Simulation summary

Ga2InTeSe2 [P3m1], at 0.5 gigapascals | MVS | calculated smallest valence-to-conduction band gap at the same k-point 1.338 eV
LuHfTi2N4 [P2/m] | PET-OMat-S (machine-learned potential) | bulk modulus 233 GPa
HgZnSSe [P3m1] | PET-OMat-S (machine-learned potential) | E_f -0.43 eV atom⁻¹
CdAg2GeSSe3 [Aem2] | HSE | calculated energy band gap 1.05 eV
FeRuBi2O6 [R-3m] | r²SCAN | a 5.583 Å | cell parameter along the c axis 14.33 Å | ρ 8.640 g/cc | average nearest-neighbour interatomic distance 2.067 Å
Co4EuP3 [P4/mmm], -2% biaxial strain parallel to (001) | HSE | total magnetic moment per atom 0.87 μ_B/atom
Lu2CCl2 [P-3m1], using the Sc2CCl2 cell parameters | mBEEF | calculated smallest valence-to-conduction band gap at the same k-point 1.110 eV
AlPbMn2 [P4/mmm], using the Mn2GaAl cell parameters | HSE03 | calculated energy band gap 0.00 eV
MnGaAl [P42/mmc] | GGA-PBEsol | polycrystalline transverse sound velocity 3.758 km/s | elastic Debye temperature θ_D 496.3 K
carbon disulfide [Cmce], at 2 gigapascals | r2SCAN+D3(BJ) (remark: without LO-TO splitting) | top zone-centre optical mode 1577 cm^-1; vs observed: CS2 (Cmce) at ambient pressure: highest zone-centre phonon = 1530 cm⁻¹ (ATR infrared)
arsenic dioxide [Pmna], at 4.5 gigapascals | r2SCAN-L | N(E) within ~0.4 eV of E_F 0.020 states/eV per atom
baddeleyite-type TiO2 [P21/c] | PBE0 | calculated energy band gap 4.68 eV; vs observed: TiO2 (phase not stated): band gap = 3.0 eV (bulk)
HgCd2MgTe4 [P3m1], P3m1 ordered phase, 10% dissimilar pairs | SevenNet-0 (machine-learned potential) | mean atomic volume 36.1 Å^3/atom
gadolinium scandate [P6_3/mmc] | r²SCAN | E_f -3.80 eV atom⁻¹
XeC2O4F2 [C2/m], at 3 GPa | SCAN+rVV10 | calculated smallest valence-to-conduction band gap at the same k-point 3.346 eV
C6H10INO2 [P-1], at 8 GPa | rVV10 | reciprocal of the direction-averaged inverse hole effective mass 2.079 m₀